CNa (I4_1/acd) | DFT-LDA | calculated smallest direct gap: 3.350 eV
CdClPSn (P3m1) | rev-vdW-DF2 | volume: 24.2 Å³ per atom
GeBiSbTe4, sheet | GGA-PBEsol (remark: doubtful) | ionization potential: 4.98 eV
GaAlO3 (Cm), +3% uniaxial strain along [100] | SevenNet-l3i5 (machine-learned potential) | volume: 10.4 Å³ per atom
ordered HgS0.5Se0.5 (Amm2) | rVV10 | density: 8.558 g/cm³ | mean distance to the nearest neighbour: 2.724 Å | lattice constant a: 3.910 Å | lattice constant b: 3.779 Å | lattice constant c: 13.45 Å | mean distance from the Hg site to its 5 nearest neighbours: 2.842 Å
MnPS3, two-dimensional (2D) nanosheet | HSE (remark: not the ground state) | ionization potential: 6.39 eV
ordered Sn0.375Si0.625 (Cmm2), uniaxial strain ε = -1% along [100] | GGA-PBEsol | lattice constant a: 8.104 Å | lattice constant b: 8.283 Å | lattice constant c: 5.898 Å | density: 4.166 g/cm³ | mean distance to the nearest neighbour: 2.467 Å | shortest distance from Si to its first shell of neighbours: 2.404 Å
21R-CSi (R3m) | PBEsol+D3(BJ) | calculated band gap: 1.74 eV [experiment: band gap 2.86 eV (21R, 4.2 K, indirect, exciton gap (exciton binding energy not added))]
Cu2PbO2 (C2/c) | SCAN | calculated smallest direct gap: 0.905 eV [experiment: band gap 1.7 eV (powder, optical measurement)]
PtTe2, two-dimensional (2D) nanosheet | GGA-PBE | electron affinity: 4.05 eV
BC2As (Pmm2), -1% biaxial strain in the (100) plane | GGA-PBEsol | lattice constant a: 2.939 Å | lattice constant b: 2.909 Å | lattice constant c: 4.219 Å | density: 5.052 g/cm³ | mean distance to the nearest neighbour: 1.738 Å | shortest distance from B to its first shell of neighbours: 1.668 Å
ordered Ga0.5Al0.5P (R3m), 25% unlike-species pairs, R3m ordering | GGA-PBE | volume: 20.9 Å³ per atom
Ba2LaNbO6 (C2/m) | GGA-PBEsol | shortest distance from Ba to its first shell of neighbours: 2.655 Å | longest distance from Ba to its first shell of neighbours: 2.777 Å
O6RuSr2Ti (P4/mmm), in the Ba2TiRuO6 lattice | MACE-MPA-0 (machine-learned potential) | lowest optical phonon at the zone centre (negative if imaginary): -182.4 cm⁻¹
ZrMoTe4 (Pmn21) | PBE+D3(BJ) | density: 7.453 g/cm³ | mean distance to the nearest neighbour: 2.774 Å | lattice constant a: 3.488 Å | lattice constant b: 6.783 Å | lattice constant c: 13.14 Å | mean distance from the Zr site to its 8 nearest neighbours: 2.941 Å
PbSi2C3 (P3m1) | GW (G0W0 from PBE) | calculated smallest direct gap: 2.055 eV